Computed values

## MgInAlO4 in R3m, +3% uniaxial strain along [0001]
mBJ results
calculated minimum vertical band gap: 4.722 eV

## KLi$_{2}$P in Fm$\bar{3}$m
MN15 results
calculated minimum vertical band gap: 4.260 eV

## CaMg$_{5}$Sb$_{4}$ in P$\bar{3}$m1
GGA-PBEsol results
calculated minimum vertical band gap: 1.195 eV

## Sr$_{3}$V$_{2}$O$_{8}$ in R$\bar{3}$m, under biaxial strain of -1.2% in the (0001) plane
HLE17 results
calculated minimum vertical band gap: 3.804 eV
experimental value: unstrained Sr3V2O8 (R-3m): band gap 3.45 eV (powder, 295 K, UV-visible diffuse reflectance)